First-principles data

- MoN2Ti in P-6m2, on the lattice of HfTiN2: PBEsol nearest-neighbor distance averaged over all atoms 2.182 angstrom, average Mo-site bond length (6 nearest neighbors) 2.180 angstrom
- Al2Ru in Fddd: PET-OMAD-S (machine-learned potential) formation energy per atom -0.69 eV atom⁻¹
- K in Im-3m, -0.8% biaxial strain in the (110) plane: PBEsol ρ_calc 0.923 g cm⁻³, nearest-neighbor distance averaged over all atoms 4.482 angstrom, min. K–1NN distance 4.482 angstrom, distance from K to its farthest first-shell neighbor 4.527 angstrom, out-of-plane strain normal to (110) 0.682 % [lab value: unstrained K (cubic, Im-3m): density = 862 kg/m³ (298 K)]
- zinc blende SZn in F-43m: GW (G0W0 from PBE) computed energy gap 3.36 eV [lab value: band gap = 3.66 eV (zincblende, 300 K)]
- RbO3F in R3m: SevenNet-l3i5+D3(BJ) (machine-learned potential) (remark: without LO-TO splitting) top zone-centre optical mode 1013 cm-1
- calcite CaCO3 in R-3c: PET-OMAD-S (machine-learned potential) κ_l,avg (300 K) 3.078 W m⁻¹ K⁻¹, phonon thermal conductivity perpendicular to the c-axis at room temperature 3.053 W m⁻¹ K⁻¹, c-axis lattice thermal conductivity at room temperature 3.126 W m⁻¹ K⁻¹, average lattice thermal conductivity of the isotopically pure crystal at room temperature 3.092 W m⁻¹ K⁻¹ [lab value: thermal conductivity = 3.6 W/(m K) (calcite, average value), thermal conductivity = 3.48 W/(m K) (calcite, in the basal plane, 273 K), thermal conductivity = 5.4 W/(m K) (calcite, single crystal, along c, 273 K)]
- ordered Hf0.25Ti0.75C in P4/mmm: PBEsol atomic volume 10.5 Å³/atom
- ordered Mg0.5Zn0.5O in P3m1, +1.5% biaxial strain in the (0001) plane: MACE-MPA-0 (machine-learned potential) atomic volume 12.4 Å³/atom
- rock salt HfN: PBE density of states within about 0.2 eV of the Fermi energy 0.310 states/eV per atom, ⟨v_F⟩ 10.70 10⁵ m/s, directionally averaged bare plasma frequency 9.121 eV, orientation-averaged ρλ product 6.631 10⁻¹⁶ Ω m² [lab value: HfN (Fm-3m): plasma energy = 8.01 eV (film, 295 K, Drude-Lorentz fit to published optical spectra)]
- sulvanite Cu3NbSe4 in P-43m: r²SCAN directional harmonic mean hole mass ⟨1/m_h*⟩⁻¹ 0.646 m_0
- BeSeTeZn in P3m1: PBEsol cell parameter a 3.960 angstrom, cell parameter along the c axis 6.520 angstrom, ρ_calc 5.268 g cm⁻³, nearest-neighbor distance averaged over all atoms 2.329 angstrom, min. Be–1NN distance 2.222 angstrom, distance from Be to its farthest first-shell neighbor 2.432 angstrom
- Ag2InSn in P4/mmm: LDA formation energy per atom 0.07 eV atom⁻¹